Calculated properties

Al2Rh4FeHg [P4/mmm]
functional: hybrid DFT (HSE06)
N(E) within ~0.2 eV of EF: 0.160 states/eV per atom
spin polarization near the Fermi level: -25.50 %
VRH shear modulus G: 89.61 GPa
E_VRH: 234.2 GPa
elastic constant C11: 321.0 GPa
elastic constant C12: 130.7 GPa

1T-TaS2 [P-3m1]
functional: optB88-vdW
bulk modulus B0: 50 GPa

TiBr2I2 [Cmmm], +3.6% shear strain between [001] and [100]
functional: HSE06+D3
calculated band gap Eg: 1.28 eV

RuPbBaGe2 [I4mm]
functional: optB88-vdW
E_f: -0.32 eV per atom

F [Cmce]
functional: HSE06+D3
atomic volume: 15.6 Å³/atom

ordered Hg0.5Mg0.5Se [R3m], same cell size and shape as HgMgS2
functional: DFT (r2SCAN)
calculated Eg^dir: 0.960 eV

Al2Ir [Fm-3m], uniaxial strain ε = +1% along [111]
functional: SCAN
N(E) within ~0.2 eV of EF: 0.394 states/eV per atom
average band velocity magnitude at EF: 8.893 10⁵ m/s
E_strain: 0.857 meV per atom
uniaxial stress σ (positive in tension): 1.646 GPa

V4Ta3 [I4/mmm]
functional: hybrid DFT (HSE06)
atomic volume: 15.3 Å³/atom

IrHfLiSi [F-43m]
functional: SCAN+rVV10
calculated band gap Eg: 1.88 eV

AuF3 [C2/m], same cell size and shape as CuF3
functional: PBEsol+D3(BJ)
remark: doubtful: a missing or small moment may come from starting with too little spin, or none
N(E) within ~0.2 eV of EF: 0.407 states/eV per atom

Na2CdSTe [P3m1]
functional: BEEF-vdW
hole conductivity effective mass (directional harmonic mean): 0.339 m0
VRH shear modulus G: 12.90 GPa
E_VRH: 33.24 GPa
elastic constant C11: 49.77 GPa
elastic constant C12: 25.68 GPa

AlFeCuTi [F-43m]
functional: DFT (r2SCAN)
N(E) within ~0.2 eV of EF: 0.752 states/eV per atom
average band velocity magnitude at EF: 3.362 10⁵ m/s
VRH shear modulus G: 75.21 GPa
E_VRH: 197.2 GPa
elastic constant C11: 228.5 GPa
elastic constant C12: 146.2 GPa

Ni4PtPd2Fe [P2/m]
functional: DFT (r2SCAN)
atomic volume: 12.6 Å³/atom

Al3ScBN5 [Cm]
functional: DFT (r2SCAN)
atomic volume: 10.1 Å³/atom

VTiO4 [I4_1md], uniaxial strain ε = +2% along [100]
functional: AM05
N(E) within ~0.4 eV of EF: 0.337 states/eV per atom
spin polarization near the Fermi level: 80.48 %
maximum local spin moment: 1.024 μ_B

Li2Pt2La4In7Mg [P1], under biaxial strain of -1% in the (001) plane
functional: DFT (r2SCAN)
longest Li bond length in the first coordination shell: 3.408 Å
out-of-plane strain normal to (001): 0.859 %

Al8Pt4IrAg [P2/m]
functional: DFT (r2SCAN)
calculated band gap Eg: 0.00 eV

CdZnMg4O6 [C2], uniaxial [010] strain of +2%, laterally clamped
functional: HSE12
calculated Eg^dir: 4.401 eV

C2H2N6O4 [P2_1/c], P = 4 GPa
functional: rVV10
remark: doubtful: two programs disagree under rVV10
hole conductivity effective mass (directional harmonic mean): 4.925 m0

NbLaO4 [I4_1/amd]
functional: DD-r²SCANH
calculated Eg^dir: 7.013 eV
experimental value: NbLaO4 (C2/c): optical gap = 4.35 eV (from a fit that allows for excitons, at an unstated temperature, by diffuse reflectance, on a powder)

BiAgSb2Te4 [Pmmm]
functional: MS-PBEl
remark: doubtful: it includes the strain energy of another functional's geometry
relative energy E_rel (reference: I4/mmm ordering): -1.103 meV per atom

Ni2Co [C2/m], uniaxial strain ε = -3% along [010]
functional: DFT-PBEsol
atomic volume: 10.3 Å³/atom

Ag2InSbSe4 [Aem2]
functional: DFT-PBEsol
relative energy E_rel (reference: I-4 ordering): -12.21 meV per atom

SrCa2Sn4 [Immm]
functional: MACE-MPA-0 (machine-learned potential)
E_f: -0.56 eV per atom